DFT results

ordered Sn$_{1.5}$Ge$_{0.5}$C (I$\bar{4}$m2), -0.75% uniaxial strain along [110] / PBE / cell length a: 3.830 Å / c-axis lattice parameter: 16.50 Å / density ρ: 6.210 g cm⁻³ / mean nearest-neighbour (NN) spacing: 2.313 Å / minimum distance from Sn to its nearest neighbors: 2.253 Å / maximum first-shell Sn–neighbour separation r$_{max}$: 2.570 Å
ordered NiGe$_{0.375}$Si$_{0.625}$ (Pm), -0.75% biaxial strain in the (001) plane / PBEsol / density of states N(E) averaged over approximately E$_{F}$ ± 0.4 eV: 0.286 states/eV per atom / strain energy: 1.396 meV atom⁻¹ / direction-averaged in-plane stress σ$_{ip}$ (positive for tension): -2.288 GPa
LuScTa2O8 (P2) / PBE / volume per atom: 12 Å3/atom
Ge$_{2}$In$_{2}$STe$_{4}$ (Cm) / r2SCAN / volume per atom: 30 Å3/atom
ordered In$_{0.5}$Al$_{1.5}$O$_{3}$ (Cm), +1.6% biaxial strain in the (001) plane / PBEsol / m$_{h}$* (harmonic average over directions): 1.426 m0 / strain energy: 2.184 meV atom⁻¹ / direction-averaged in-plane stress σ$_{ip}$ (positive for tension): 2.320 GPa
NbWMo$_{2}$S$_{8}$ (P3m1) / PBE+D3(BJ) / cell length a: 3.187 Å / c-axis lattice parameter: 24.03 Å / density ρ: 5.697 g cm⁻³ / mean nearest-neighbour (NN) spacing: 2.417 Å
ordered ZnS$_{0.5}$Se$_{0.5}$ (P$\bar{4}$m2) / PBEsol / cell length a: 3.888 Å / c-axis lattice parameter: 5.497 Å / density ρ: 4.831 g cm⁻³ / mean nearest-neighbour (NN) spacing: 2.360 Å / minimum distance from Zn to its nearest neighbors: 2.339 Å / maximum first-shell Zn–neighbour separation r$_{max}$: 2.425 Å
MoO$_{3}$ (Pna2$_{1}$) / LDA / volume per atom: 13 Å3/atom; vs measured: MoO3 (Pnma): volume 12.69 Å³/atom (diffraction)
ordered Ba$_{0.5}$Sr$_{0.5}$ZrO$_{3}$ (Cmmm) / r2SCAN / density ρ: 5.766 g cm⁻³ / mean nearest-neighbour (NN) spacing: 2.228 Å / cell length a: 8.286 Å / unit-cell parameter b: 8.336 Å / c-axis lattice parameter: 4.198 Å / minimum pair distance r$_{min}$ around Zr sites: 2.088 Å
CdGa$_{2}$S$_{4}$ (Fd$\bar{3}$m) / PBEsol / volume per atom: 20 Å3/atom; vs measured: CdGa2S4 (I-4): volume 22.37 Å³/atom (diffraction)
hexagonal close-packed Sn, at 3 GPa / SevenNet-0 (machine-learned potential) / volume per atom: 26 Å3/atom; vs measured: Sn (I41/amd) at ambient pressure: volume 27.06 Å³/atom (298 K, diffraction)
ordered Ba$_{0.5}$Ca$_{0.5}$TaO$_{3}$ (I$\bar{4}$2m), on the lattice of SrCaTa2O6 / PBE / density of states N(E) averaged over approximately E$_{F}$ ± 0.2 eV: 0.256 states/eV per atom
Ru$_{3}$IrO$_{8}$ (P2/m) / MACE-MPA-0 (machine-learned potential) / softest optical mode frequency at q = 0 (negative if unstable): 100.5 cm⁻¹
MgZn$_{2}$O$_{3}$ (P3m1), -2% biaxial strain in the (0001) plane / PBEsol / volume per atom: 12 Å3/atom
Pd3AuSn2 (P-3m1), +1% uniaxial strain along [1-100] / PBE / density of states N(E) averaged over approximately E$_{F}$ ± 0.2 eV: 0.352 states/eV per atom
AlB$_{5}$N$_{6}$ (Cm), at 8 GPa / PET-OMAD-S (machine-learned potential) / volume per atom: 6 Å3/atom